Simulation summary

HSEsol run on Pt5Cu (space group P-62m) finished: cell volume per atom = 14 Å³/atom
r²SCAN run on Ti3Co4Pt (space group R-3m) finished: cell volume per atom = 13 Å³/atom
HSE run on Rb2SCl4Br2 (space group I4/mmm) finished: cell volume per atom = 30 Å³/atom
GGA-PBEsol run on Hf5SnN8 (space group F-43m) finished: cell volume per atom = 13 Å³/atom
HSE06+D3 run on C10H10Br6IN2P (space group C2/m), at 1 GPa finished: cell volume per atom = 15 Å³/atom
HSE06+D3 run on C5H5FAtN (space group P21/m) finished: cell volume per atom = 14 Å³/atom
GGA-PBEsol run on LaNiO3 (space group R-3c) finished: cell volume per atom = 11 Å³/atom [observed: volume = 11.25 Å³/atom (diffraction)]
GGA-PBEsol run on Ga6AlAs6Sb (space group R3m) finished: cell volume per atom = 24 Å³/atom
HSE run on La6Bi3PSe2 (space group C2/m) finished: cell volume per atom = 32 Å³/atom
r²SCAN run on chalcopyrite copper indium telluride, +2% biaxial strain in the (001) plane finished: cell volume per atom = 31 Å³/atom [observed: unstrained CuInTe2 (I-42d): volume = 29.33 Å³/atom (diffraction)]
GGA-PBEsol run on KLiInAs (space group R3m) finished: cell volume per atom = 27 Å³/atom
SevenNet-l3i5 (machine-learned potential) run on Pb2CdSnTe4 (space group R-3m) finished: cell volume per atom = 33 Å³/atom
SevenNet-l3i5 (machine-learned potential) run on CsRbLa2O4 (space group P-6m2), -3% uniaxial strain along [1-100] finished: cell volume per atom = 21 Å³/atom
rVV10 run on C16H22O8 (space group P-1) finished: cell volume per atom = 9 Å³/atom [observed: volume = 9.77 Å³/atom (293 K, diffraction)]
GGA-PBEsol run on Hf3NbFe4 (space group P4/mmm) finished: cell volume per atom = 15 Å³/atom
rVV10 run on Sb4SeS (space group P-3m1) finished: cell volume per atom = 29 Å³/atom
SevenNet-0 (machine-learned potential) run on NaCuC2 (space group P4/mmm) finished: cell volume per atom = 18 Å³/atom
HSE06+D3 run on TiBr2Cl (space group Amm2) finished: cell volume per atom = 28 Å³/atom
SevenNet-0 (machine-learned potential) run on Pb2OSe (space group P4/nmm) finished: cell volume per atom = 25 Å³/atom
MS-B86bl run on MgPt5P (space group P4/mmm) finished: cell volume per atom = 15 Å³/atom
HSE run on Ni5In3 (space group Cmmm) finished: cell volume per atom = 14 Å³/atom
PET-OMAD-S (machine-learned potential) run on Sc4ZrLi5 (space group P4/mmm) finished: cell volume per atom = 20 Å³/atom
GGA-PBEsol run on CuInSeS (space group Cc), P1 order with 67% unlike pairs finished: cell volume per atom = 22 Å³/atom
PET-OMat-S (machine-learned potential) run on CaZn (space group Cmcm) finished: cell volume per atom = 27 Å³/atom